beta-CuBr (P63mc): theory against experiment

Volume
- calculated, MS2: 22.63 Å³/atom
- calculated, PBEsol: 21.74 Å³/atom
- calculated, r2SCAN+D3(BJ): 22.17 Å³/atom
- calculated, CHGNet 0.3.0+D3(BJ) (machine-learned potential): 21.88 Å³/atom
- calculated, SevenNet-l3i5+D3(BJ) (machine-learned potential): 22.04 Å³/atom
- calculated, GFN1-xTB (tight binding): 24.53 Å³/atom
- calculated, PET-OMAD-S (machine-learned potential): 21.8 Å³/atom
- calculated, r2SCAN+rVV10: 22.16 Å³/atom
- calculated, PET-MAD-S 1.6+D3(BJ) (machine-learned potential): 22.11 Å³/atom
- calculated, PBE: 23.47 Å³/atom
- calculated, AM05: 22.64 Å³/atom
- calculated, r²SCAN: 22.62 Å³/atom
- calculated, LDA: 20.8 Å³/atom
- calculated, PBE+D3(BJ): 22.46 Å³/atom
- measured: 23.77 Å³/atom (diffraction)

Lattice constant a
- calculated, r²SCAN: 3.985 Å
- calculated, PBE+D3(BJ): 3.977 Å
- calculated, PBE: 4.038 Å
- measured: 4.06 Å (wurtzite, listed as 300 K, but phase stable only at 658-743 K)

Lattice constant c
- calculated, PBE: 6.645 Å
- calculated, r²SCAN: 6.58 Å
- calculated, PBE+D3(BJ): 6.586 Å
- measured: 6.66 Å (hexagonal, high-temperature phase above 384 C)